DFT results

1. NiPtGeSi [Pmn21]: DFT (r2SCAN) ρ_calc 10.29 g/cm3, average nearest-neighbour interatomic distance 2.370 Å, lattice parameter a 3.537 Å, unit cell dimension b 5.458 Å, cell parameter along the c axis 5.927 Å, avg. NN distance at the Ni site (10 neighbors) 2.623 Å
2. K2VNbS6 [P4/m], at 6 GPa: DFT-PBE lattice parameter a 6.453 Å, cell parameter along the c axis 4.794 Å, ρ_calc 3.447 g/cm3, average nearest-neighbour interatomic distance 2.457 Å, avg. NN distance at the V site (6 neighbors) 2.320 Å
3. Li5SbO [F-43m], on the lattice of Li5BiO: PBE0@PBE computed minimum direct energy gap 1.938 eV
4. Ca2TiMnO6 [Fm-3m]: SevenNet-0 (machine-learned potential) (remark: not the ground state) lowest Γ-point phonon frequency excluding acoustic modes (imaginary reported as negative) -193.8 1/cm
5. CdZnSSe [Pmm2], +1.6% uniaxial strain along [001]: WC computed minimum direct energy gap 0.685 eV [experimental value: Cd0.5Zn0.5S0.5Se0.5 (wurtzite, P63mc): band gap = 2.43 eV (film, 300 K, optical transmission)]
6. Cd2SeTe [R3m]: HSE06@PBE computed electronic band gap 0.91 eV
7. wurtzite gallium arsenide, +0.75% biaxial strain in the (0001) plane: RPBE (remark: doubtful: the gap is so narrow that the bands may be crossed or inverted) computed minimum direct energy gap 0.019 eV [experimental value: unstrained GaAs (ZnS type, F-43m): band gap = 1.35 eV (298 K)]
8. SnHfO2S [P4/mmm], at 2 GPa: DFT (r2SCAN) direction-averaged hole mass mh (harmonic mean) 0.127 m0
9. Ta3WMo3 [R3m]: PET-OMat-S (machine-learned potential) G_Hill 82.73 GPa, Hill Young's modulus EH 222.0 GPa, stiffness matrix element C11 338.0 GPa, stiffness matrix element C12 179.7 GPa, stiffness matrix element C13 185.2 GPa, stiffness matrix element C33 329.6 GPa
10. Pb2MnNbO6 [P21/m]: PBE+U largest atomic spin magnetic moment 3.890 μ_B
11. HfPtS4 [P2/m], -3.6% biaxial strain in the (100) plane: PBE+D3(BJ) (remark: doubtful) one-third of the trace of the high-frequency dielectric tensor 13.53, long-wavelength refractive index n∞ averaged over polarisation directions 3.678
12. TiNb2TaC4 [P2/m]: DFT (r2SCAN) shortest center-to-vertex distance in the Ta coordination polyhedron 2.210 Å, first-shell Ta bond distance (max.) 2.214 Å
13. Cs4V2S5 [Cm]: DFT-PBE largest atomic spin magnetic moment 2.078 μ_B
14. 2H-barium manganite [P63/mmc]: hybrid DFT (HSE06) largest atomic spin magnetic moment 2.975 μ_B [experimental value: ordered moment = 1.31 μB (for Mn, 1.7 K, neutron powder diffraction)]
15. manganese aluminum boride MAB phase, +1% uniaxial strain along [100], other dimensions held: DFT-PBE average nearest-neighbour interatomic distance 2.015 Å, shortest center-to-vertex distance in the Al coordination polyhedron 2.285 Å, first-shell Al bond distance (max.) 2.285 Å
16. TiFePdSi2 [I-4m2]: DFT (r2SCAN) density of states within about 0.2 eV of the Fermi energy 0.598 states/eV per atom